Simulation summary

Crystal	Space group	System	Method	Remark	Result	experimental value
Sc2O3	R3m	uniaxial strain ε = +1.2% along [11-20]	GGA-PBE	doubtful	mean electron mass 0.89 m_e	-
V2PtP2Br2	C2/m	uniaxial strain ε = +1% along [100]	SevenNet-l3i5 (machine-learned potential)	-	energy relative to the unstrained cell 0.446 meV/atom; uniaxial stress, positive in tension 0.715 GPa	-
Ni3Pd2Co3	Pm	under biaxial strain of -2% in the (001) plane	EAM (force field)	-	energy relative to the unstrained cell 10.29 meV/atom; mean in-plane stress, positive in tension -7.205 GPa	-
GeSi2N4	Cc	under biaxial strain of -2.25% in the (001) plane	GFN1-xTB (tight binding)	-	volume 11 Å³/atom	-
wurtzite CdS	P63mc	-0.75% biaxial strain in the (0001) plane	GGA-PBE	doubtful	static permittivity 10	unstrained CdS (wurtzite, P63mc): static permittivity = 9.12 (one of two values listed)
In2ClBr	-	sheet, +3% biaxial strain in its plane	r²SCAN	-	calculated band gap 2.8 eV	-
VTa2N3	P-6	biaxially strained by -2.25% in the (0001) plane, cell otherwise fixed	LDA	doubtful	density of states within about 0.2 eV of the Fermi level 0.174 states/eV per atom	-
TbTe	P-6m2	on the lattice of ZrTe	GGA-PBE	-	mean distance to the nearest neighbour 2.930 Å; mean distance from the Tb site to its 6 nearest neighbours 2.930 Å	-
Pb2HfTiO6	P4/mmm	-	GW (G0W0 from PBE)	-	calculated smallest direct gap 2.817 eV	-
Pt2Ni3PdSi2	Pm	-	PET-OMat-S (machine-learned potential)	-	energy of formation -0.5 eV/atom	-
orthorhombic FeSe	Cmme	under biaxial strain of +0.75% in the (001) plane	rVV10	-	density of states within about 0.4 eV of the Fermi level 0.656 states/eV per atom; largest spin moment on one atom 1.925 μB; energy relative to the unstrained cell 0.366 meV/atom; mean in-plane stress, positive in tension 0.474 GPa	-
ordered PbZr0.5Ti0.5O3	Amm2	-	GGA-PBE	doubtful: it includes the strain energy of another functional's geometry	energy of formation -2.3 eV/atom	-
GaNi2As	Pmn2_1	uniaxial strain ε = +1% along [010]	PET-OMAD-S (machine-learned potential)	-	volume 13 Å³/atom	-
ordered In0.5Ga0.5P	P3m1	-	r²SCAN	-	hole mass (harmonic mean over directions) 0.226 m_e	-
CuPt-ordered Ga0.5Al0.5As	R3m	under biaxial strain of -1% in the (0001) plane	GGA-PBE	-	volume 23 Å³/atom	-
ordered Ge2.5Sn0.5N4	Pm	-	r2SCAN0	-	calculated smallest direct gap 3.750 eV	-
CoSr2O2I2	-	nanosheet	RPBE+U	-	calculated band gap 0.3 eV	-
NbWSe2Te2	P3m1	-	SevenNet-0 (machine-learned potential)	doubtful: it includes the strain energy of another functional's geometry	energy of formation -0.5 eV/atom	-
YScO3	R3c	uniaxial strain ε = -1.5% along [0001]	GGA-PBEsol	-	volume 13 Å³/atom	-
Li3SbAs2Cl2	Fmm2	at 3 GPa	SCAN	doubtful	density of states within about 0.2 eV of the Fermi level 0.130 states/eV per atom	-
ordered AlAs0.5Sb0.5	P-4m2	-	MACE-MPA-0 (machine-learned potential)	-	shear modulus (Hill average) 28.29 GPa; Young's modulus (Hill average) 73.39 GPa; elastic constant C11 102.1 GPa; elastic constant C12 27.51 GPa; elastic constant C13 48.86 GPa; elastic constant C33 88.14 GPa	-
MoO3	-	nanosheet	HSE06@PBE	-	ionization energy 9.6 eV	-
MgGeN2	P3m1	-	HSE06	-	calculated smallest direct gap 1.448 eV	MgGeN2 (Pna21): band gap = 4.28 eV (film, optical transmittance)
Zr3Sr2BaO9	P-3m1	-	GGA-PBE	-	hole mass (harmonic mean over directions) 1.272 m_e	-